DFT results

Within CHGNet 0.3.0 (machine-learned potential), a 2D sheet of PbI2 (-1% biaxial strain in its plane) (remark: without LO-TO splitting) is found to have an ω_max(Γ) of 69 cm⁻¹.
orthorhombic Sr2ZnS3 (Pnma) (-2.4% biaxial strain in the (001) plane) was studied in DFT (PBE), where its harmonic average of the effective mass of holes over crystal directions equals 0.635 m_e, its strain energy per atom equals 8.682 meV atom⁻¹ and its average in-plane stress (tensile positive) equals -2.380 GPa.
tetragonal In2GaPSb2 (I-4m2) (+2% uniaxial strain along [001]) was studied in optB86b-vdW, where its average volume per atom equals 30.3 Å³/atom.
cubic MoPtSi (F-43m) was studied in DFT (PBEsol), where its mass per unit volume equals 10.50 g/cc, its mean nearest-neighbour (NN) spacing equals 2.540 Å, its a-axis length equals 5.867 Å and its average distance from the Pt site to its 8 nearest neighbors equals 2.540 Å.
Measurements on Si0.75Ge0.25 (diamond-type random alloy, Fd-3m) find a highest zone-centre phonon of 502 cm⁻¹ (film, 300 K, Raman scattering). tetragonal GeSi3 (P-4m2) was studied in DFT (r2SCAN) (remark: without LO-TO splitting), where its ω_max(Γ) equals 494 cm⁻¹.
Within DFT (PBEsol), rhombohedral Ca2ZrSnO6 (R3m) (on the lattice of Pb2ZrSnO6) is found to have a calculated direct gap E_g,dir of 3.288 eV.
LuCu2Li (Fm-3m) was studied in DFT (r2SCAN), where its density of states within about 0.2 eV of the Fermi energy equals 0.642 states/eV per atom and its mean magnitude of the group velocity on the Fermi surface equals 5.762 10⁵ m/s.
Within DFT (PBEsol), a sheet of BiSbS3 (remark: doubtful) is found to have an ionisation energy of 6.05 eV.
triclinic MnCo7O12 (P-1) was studied in PBE+U, where its maximum site-projected spin moment equals 4.580 Bohr magnetons.
In the lab, AlN (adamantine, P63mc) shows a band gap of 6.2 eV (300 K). hexagonal AlN (P63/mmc) (started as P63/mmc) was studied in LDA (VWN), where its calculated E_gap equals 0.00 eV.
rhombohedral Ni3Fe (R-3m) (-3.6% uniaxial strain along [0001], other dimensions held) was studied in DFT (PBEsol), where its mean nearest-neighbour (NN) spacing equals 2.406 Å, its minimum first-shell coordination distance d_min of Fe equals 2.406 Å and its maximum first-shell bond length around iron equals 2.460 Å.
Cu2AuSn (Fm-3m) (on the lattice of Cu2NiSn) was studied in DFT (r2SCAN), where its mean nearest-neighbour (NN) spacing equals 2.600 Å and its average distance from the Au site to its 8 nearest neighbors equals 2.600 Å.
Within DFT (PBE), monoclinic CuMnO2 (C2/m) (+0.75% uniaxial strain along [010]) (remark: doubtful) is found to have a density of states within about 0.2 eV of the Fermi energy of 0.095 states/eV per atom and a spin polarization near the Fermi level of 60.15 %.
Within DFT (LDA), monoclinic Au7Zn (P2/m) (+1.5% uniaxial strain along [010], other dimensions held) is found to have a density of states within about 0.2 eV of the Fermi energy of 0.283 states/eV per atom.
HfWO5 (Pmm2) was studied in HSE06@PBE, where its calculated direct gap E_g,dir equals 1.331 eV.
Cu2AgF4 (Cmmm) was studied in DFT (PBE), where its magnetic moment equals 0.14 μ_B/atom.
In the lab, Cd (P63/mmc) shows a volume of 21.59 Å³/atom (diffraction). hcp Cd (P63/mmc) was studied in LAK, where its average volume per atom equals 24.6 Å³/atom.
Experiment gives unstrained ScN (rock-salt, Fm-3m) a smallest direct gap of 2.1 eV. rock-salt ScN (Fm-3m) (-0.8% uniaxial strain along [110]) was studied in DFT (r2SCAN), where its calculated direct gap E_g,dir equals 1.177 eV.
Within DFT (PBE), orthorhombic AgNiSb (Pna21) is found to have an E_form of 0.04 eV/atom.
monoclinic CoSb2 (P21/c) was studied in DFT (PBEsol), where its density of states within about 0.4 eV of the Fermi energy equals 0.307 states/eV per atom.
Within DFT (LDA), In2Cu (P4/mmm) (at 20 GPa) (remark: doubtful) is found to have a mean magnitude of the group velocity on the Fermi surface of 11.57 10⁵ m/s.
Within DFT (PBEsol), orthorhombic Ti2CrN3 (Immm) (+0.8% biaxial strain in the (001) plane) is found to have a density of states within about 0.2 eV of the Fermi energy of 0.382 states/eV per atom, a spin polarization near the Fermi level of -17.73 %, a maximum site-projected spin moment of 1.987 Bohr magnetons, a strain energy per atom of 1.767 meV atom⁻¹ and an average in-plane stress (tensile positive) of 4.473 GPa.
LiOH (P4/nmm) (-2% biaxial strain in the (001) plane) was studied in rev-vdW-DF2, where its calculated direct gap E_g,dir equals 4.241 eV.
Within r2SCANh, hexagonal BaTiSi3O9 (P-6c2) is found to have a calculated direct gap E_g,dir of 4.685 eV.